Simulation summary

compound & symmetry & system & functional & remark & result & measured \\
\hline
rhombohedral ordered Sn$_{0.25}$Si$_{0.75}$ & R3m, No. 160 & - & RPBE & - & mean atomic volume 25 Å³/atom & - \\
monoclinic AuNaO$_4$Sc$_2$ & C2/m, No. 12 & uniaxial [100] strain of -2.4% & GGA-PBE & - & strain energy 4.332 meV per atom; uniaxial stress (+ tensile, − compressive) -3.492 GPa & - \\
L12 Cu$_3$Pd & - & - & MACE-MPA-0 (machine-learned potential) & without LO-TO splitting & top zone-centre optical mode 226 1/cm & - \\
monoclinic AlAs$_2$Ga$_4$InP$_4$ & Cm, No. 8 & biaxially strained by +1% in the (100) plane & GGA-PBEsol & - & effective mass of electrons 0.08 m_e & - \\
3C-SiC & F-43m & -2.4% uniaxial strain along [001] & WC & - & m$_h$* (harmonic average over directions) 0.516 m_e; strain energy 6.155 meV per atom; uniaxial stress (+ tensile, − compressive) -7.318 GPa & unstrained SiC (3C, F-43m): hole mass 0.45 m_e \\
Mg2Pb & Fm-3m & -1.5% biaxial strain in the (001) plane & GGA-PBEsol & without LO-TO splitting & top zone-centre optical mode 234 1/cm & - \\
tetragonal KLaO$_6$Ti$_2$ & P4/mmm, No. 123 & biaxially strained by -1.6% in the (001) plane & AM05 & doubtful & m$_h$* (harmonic average over directions) 1.157 m_e & - \\
cubic perovskite CsCdF3 & Pm-3m & +2% biaxial strain in the (111) plane & GGA-PBEsol & - & effective mass of electrons 0.40 m_e & - \\
As$_2$Cl$_2$VZr & - & two-dimensional crystal & WC & - & density of electronic states g(E) within roughly 0.2 eV on either side of the Fermi level 0.665 states/eV per atom & - \\
rhombohedral GeMg$_2$O$_6$Ti & R3, No. 146 & biaxially strained by +2.4% in the (0001) plane & GGA-PBEsol & - & lattice constant a 5.137 Å; lattice constant c 13.55 Å; density 4.264 g cm⁻³; mean distance to the closest neighbouring atom 1.926 Å; shortest Ge nearest-neighbour distance 1.875 Å; longest Ge–neighbour distance in the first coordination sphere 2.008 Å & - \\
orthorhombic Ba$_3$O$_9$SnTi$_2$ & Cmmm, No. 65 & - & GGA-PBE & - & lattice constant a 5.751 Å; unit cell dimension b 17.25 Å; lattice constant c 4.083 Å; density 6.317 g cm⁻³; mean distance to the closest neighbouring atom 2.167 Å & - \\
γ-CuI & F-43m & - & r2SCAN+D3(BJ) & - & total energy with respect to the P$\bar{3}$m1 structure 5.93 meV per atom & - \\
hexagonal Co$_5$Pd$_3$ & P$\bar{6}$m2, No. 187 & - & GGA-PBE & - & lattice constant a 2.639 Å; lattice constant c 16.88 Å; density 10.01 g cm⁻³; mean distance to the closest neighbouring atom 2.524 Å; shortest Co nearest-neighbour distance 2.456 Å; longest Co–neighbour distance in the first coordination sphere 2.639 Å & - \\
tetragonal CaCdF$_4$ & P4/mmm, No. 123 & biaxially strained by -0.8% in the (100) plane & GW (G0W0@PBEsol) & - & calculated energy band gap 7.0 eV & - \\
cubic BV & Fm$\bar{3}$m, No. 225 & - & GGA-PBE & - & density of electronic states g(E) within roughly 0.2 eV on either side of the Fermi level 0.271 states/eV per atom; Fermi velocity averaged over the Fermi surface 4.238 10⁵ m/s; G$_{VRH}$ 142.8 GPa; E$_{VRH}$ 355.8 GPa; second-order elastic constant C$_{11}$ 547.2 GPa; second-order elastic constant C$_{12}$ 75.74 GPa & - \\
anatase (O$_2$Ti) & - & - & GGA-PBEsol & without LO-TO splitting & top zone-centre optical mode 621 1/cm & highest zone-centre phonon 639 cm⁻¹ (anatase, powder, Raman) \\
rhombohedral GaInS$_3$ & R32, No. 155 & biaxially strained by +0.8% in the (0001) plane & GGA-PBEsol & - & effective mass of electrons 0.06 m_e & - \\
Ca2HfSnO6 & I4mm & at 6 GPa & SCAN & - & calculated energy band gap 4.5 eV & - \\
tetragonal BiMgNa & P4/nmm, No. 129 & - & GGA-PBEsol & - & second-order elastic constant C$_{33}$ 46.22 GPa; second-order elastic constant C$_{44}$ 10.75 GPa; Voigt-Reuss-Hill Poisson ratio ν$_{VRH}$ 0.270; v$_L$ (polycrystal) 2.995 km/s; polycrystalline transverse sound velocity 1.682 km/s; Debye temperature from elastic constants 182.4 K & - \\
CSn3O8 & R3m & - & HSEsol & - & calculated energy band gap 2.0 eV & - \\
monoclinic Cd$_4$Pt$_3$ & C2/m, No. 12 & - & GGA-PBE & - & DOS(E$_F$) 0.416 states/eV per atom & - \\
tetragonal Al$_2$BiLaO$_6$ & I$\bar{4}$2m, No. 121 & - & PBE0@PBE & - & calculated energy band gap 4.5 eV & - \\
MnCo6Ni5 & P3m1 & - & r²SCAN & - & density of electronic states g(E) within roughly 0.4 eV on either side of the Fermi level 0.801 states/eV per atom; spin polarization ratio near the Fermi energy -63.44 %; maximum spin magnetic moment on a single atom 3.345 μ_B & - \\
YLuTa2O8 & P2 & +1% biaxial strain in the (001) plane & GGA-PBEsol & - & longest O–neighbour distance in the first coordination sphere 1.994 Å; strain component in the direction normal to (001) -0.639 % & - \\